First-principles data

vdW-DF gives tetragonal Sc4ZrRh5 (space group P4/mmm, tetragonal) (remark: doubtful: it includes the strain energy of another functional's geometry) a formation enthalpy of -1.02 eV atom⁻¹.
r²SCAN predicts that a Mo-on-vanadium substitution (Mo(V)) (13-fold site) in orthorhombic divanadium phosphide (space group Pnma, orthorhombic) (site fraction 1/16) has a mean density of states in a window of roughly ±0.4 eV centred on EF of 0.766 states/eV per atom.
PBEsol gives a neutral Ge vacancy in Ti4Co7Ge6 (space group Im-3m) (34-atom cell) an average outward displacement of the defect's nearest neighbors of -0.025 Å and a greatest distance moved by any host atom of 0.277 Å.
LDA gives a 2D sheet of monoclinic BiSb3Se4Te2 (space group Cm, monoclinic) (1-layer) a conduction band minimum below the vacuum level of 4.95 eV.
r²SCAN predicts that a (010)-oriented monoclinic Sc3Hf2ZrN6 surface (space group C2/m, monoclinic) (4.8 Å thick film) has a mean density of states in a window of roughly ±0.2 eV centred on EF of 0.513 states/eV per atom.
r²SCAN gives Li substituting for Co in Heusler MnCo2Si (space group Fm-3m) (1 in 16) a mean density of states in a window of roughly ±0.4 eV centred on EF of 0.361 states/eV per atom, a spin polarisation near the Fermi level of 59.20 %, a net spin magnetization integrated over the cell of 38 Bohr magnetons and a maximum local spin moment of 3.199 Bohr magnetons.
r²SCAN gives a Ge-on-Al substitution (Ge(Al)) in monoclinic Au2Zn2Al (space group P2/c, monoclinic) (site fraction 1/6) a mean density of states in a window of roughly ±0.4 eV centred on EF of 0.276 states/eV per atom.
r²SCAN predicts that Ta6Ru5Rh (space group C2/m) has a min. internuclear distance of 2.631 Å.
rev-vdW-DF2 predicts that a Bi-on-vanadium substitution (Bi(V)) in hexagonal vanadium(IV) sulfide (space group P6_3mc, hexagonal) (site fraction 1/8) has a mean density of states in a window of roughly ±0.4 eV centred on EF of 0.617 states/eV per atom, a spin polarisation near the Fermi level of 27.31 %, a net spin magnetization integrated over the cell of 4.582 Bohr magnetons and a maximum local spin moment of 1.121 Bohr magnetons.
DD-RSH-CAM predicts that the neutral S self-interstitial (S(i)) in monoclinic Cs2Cd2SPo2 (space group C2/m, monoclinic) (28-site supercell) has a computed max. energy gap near EF of 1.738 eV and a computed energy gap between occupied and unoccupied states of 1.738 eV.
HSE06 predicts that a neutral O vacancy (site 9 of 10) in TaNb3O10 (space group P1) (28-atom cell) has an average outward displacement of the defect's nearest neighbors of -0.009 Å and a greatest distance moved by any host atom of 0.145 Å.
HSE06 predicts that orthorhombic rubidium difluoroiodate (space group Pca2_1, orthorhombic) has a formation enthalpy of -1.45 eV atom⁻¹. As measured, RbIO2F2 (Pca21) has a formation enthalpy of -875.3 kJ/mol (298 K, solution calorimetry).